Calculated properties

CdMn2SiO6 [#164] | DFT-PBE (remark: not the ground state) | calculated band gap: 0.00 eV
CaZn2P2 [#164], (0001) in-plane biaxial strain of -2% | DFT (LDA) | calculated band gap: 0.67 eV
ZrNb2C3 [#164] | DFT-PBE | calculated band gap: 0.00 eV
cubic ZnS, (110) in-plane biaxial strain of +1.5% | DFT-PBEsol | calculated band gap: 1.91 eV [experimental value: unstrained ZnS (β, F-43m): band gap 3.6 eV (0 K)]
Co3Ni2Si10 [#166], ε_[1-100] = -2%, uniaxial | DFT (LDA) | calculated band gap: 0.00 eV
rhombohedral perovskite LaNiO3 | PBEsol+U | calculated band gap: 0.00 eV [experimental value: band gap 0 eV (a metal, no gap)]
In3BN4 [#156] | GW (G₀W₀@PBEsol) | calculated band gap: 0.74 eV
Mo4Te3S5 [Cm], -0.5% biaxial strain in the (100) plane | HSE06@PBE | calculated band gap: 0.95 eV
Re2Se2STe, 2D sheet | rSCAN | calculated band gap: 0.00 eV
HfSi5N8 [#6], (001) biaxial strain, ε∥ = +3.6%, ε⊥ = 0 | HSE06@PBE | calculated band gap: 4.15 eV
GaB2As3 [#156] | DFT-HSE06 | calculated band gap: 0.42 eV
Mg2GeSiN4 [#7], ε_[100] = +2.25%, uniaxial | PBE0 | calculated band gap: 5.74 eV
alpha-PbO [#129] | DFT (LDA) | calculated band gap: 1.25 eV [experimental value: band gap 1.9 eV (tetragonal alpha-PbO, optical measurement)]
TiVO4 [#14] | DFT-PBE | calculated band gap: 0.00 eV
Ru4PdNi3Si4 [#6], ε_[010] = +0.5%, uniaxial | LAK | calculated band gap: 0.00 eV
InGaPAs [#160], (0001) in-plane biaxial strain of +1.2% | DFT-PBEsol | calculated band gap: 0.00 eV
K4Cl3Br [#166] | WC | calculated band gap: 4.62 eV
Ta2VO6 [P42/mnm], no spin | LDA (VWN) | calculated band gap: 0.00 eV
Ga5SbAs6 [#25], in the Ga5AlAs6 lattice | revPBE+D3 | calculated band gap: 0.00 eV
GeS [Cmcm], on the lattice of GeSe | GLLB-SC | calculated band gap: 2.12 eV [experimental value: unstrained GeS (Pnma): band gap 1.65 eV]
InGaAl2O6 [#146], ε_[0001] = -1%, uniaxial | DFT-PBEsol | calculated band gap: 3.21 eV
ZrPtSi2 [#26], +2% axial strain along [010] at fixed cross-section | DFT-PBE | calculated band gap: 0.00 eV
RuFeTe2Se2 [#10], (100) biaxial strain, ε∥ = +1.5%, ε⊥ = 0 | DFT-PBE (remark: doubtful: the gap is so narrow that the bands may be crossed or inverted) | calculated band gap: 0.06 eV
Al5BN6 [#156] | DFT-PBEsol | calculated band gap: 4.14 eV